Calculated properties

Q: What does B3LYP give for tetragonal BeSe₂Zn in I4̄2d?
A: The calculated Eg (direct) is 3.72 eV, the calculated SOC-corrected band gap is 3.57 eV, the ρ_calc is 4.68 g cm⁻³ and the energy above the convex hull of competing phases is 16 meV atom⁻¹.

Q: What does r²SCAN give for trigonal ordered Rb₁.₅Na₀.₅RuO₄ in P3̄m1?
A: The ΔEf is -1.5 eV atom⁻¹.

Task: estimate the r²SCAN result for rhombohedral CZr₂ in R3̄m.
Answer: magnetic moment 0.0 μ_B/atom

Task: estimate the r²SCAN result for NiIr7N16 in P1.
Answer: ρ_calc 12.47 g cm⁻³, energy above the convex hull of competing phases 336 meV atom⁻¹, cohesion energy 5.14 eV atom⁻¹ and N(EF) 0.15 per eV per atom

Task: estimate the DD-RSH-CAM with spin-orbit coupling result for hexagonal Na₆S₄Zn in P6₃mc.
Answer: calculated energy gap 4.5 eV
When it is measured, the band gap is 3.47 eV (diffuse reflectance).

Q: What does r²SCAN give for the (112̄1) surface of hexagonal OZr₃ in P6₃22?
A: The γ_surf is 1.8 J m-2.

Task: estimate the r²SCAN+rVV10, against HSE06's band edges result for a Nᵢ center in hexagonal Se₂W in P6₃/mmc (remark: relaxed again to a volume 9% larger than its try's).
Answer: donor ionization energy ΔED from the conduction band edge 1.40 eV, energy of the defect's acceptor level (E_VBM = 0) 0.65 eV and min(ET − EV, EC − ET) for the deepest defect level 0.65 eV

Task: estimate the RPBE result for the (101̄) surface of monoclinic C₂NbTa₂ in C2/c.
Answer: Ead of H using RPBE -0.93 eV

Q: What does r²SCAN give for the (0001) surface of rhombohedral C₃Cr₂Nb₂ in R3̄m (remark: on (0001), next to Cr)?
A: The r2SCAN H₂O* dissociation barrier is 0.36 eV, the r2SCAN transition-state energy for H₂O dissociation is -0.036 eV and the E_ads(dissociated H₂O, adjacent fragments, r2SCAN) is -2.53 eV.

Task: estimate the r²SCAN+U result for ilmenite-type GeMnO₃.
Answer: O vacancy formation energy E_vac at the surface 4.87 eV

Task: estimate the r²SCAN+U result for tetragonal Cd₇Cu₁₆GaO₃₂ in I4̄.
Answer: cell volume per atom 10 Å3/atom

Task: estimate the r²SCAN result for hexagonal Ga₃LaPd₂ in P6/mmm.
Answer: cell volume per atom 18 Å3/atom
As measured, it has a volume of 18.29 Å³/atom (diffraction).

Q: What does HSE give for orthorhombic InN₄PZn₂ in Pmn2₁?
A: The calculated Eg (direct) is 2.88 eV and the calculated SOC-corrected band gap is 2.86 eV.

Task: estimate the RPBE result for the (110) surface of cubic Re₂TiW in Fm3̄m.
Answer: Ead of H using RPBE -0.81 eV, Ead of Cl using RPBE -1.64 eV and RPBE adsorption energy difference E_ads(H) − E_ads(Cl) 0.84 eV

Q: What does r²SCAN give for tetragonal Nb₄Ni₄P₄Ta in I4/m?
A: The ΔEf is -0.9 eV atom⁻¹.

Q: What does r²SCAN give for triclinic Bi₈O₂₈PdSi₇ in P1?
A: The modulus of elasticity in shear is 38 GPa and the Young's modulus E is 92 GPa.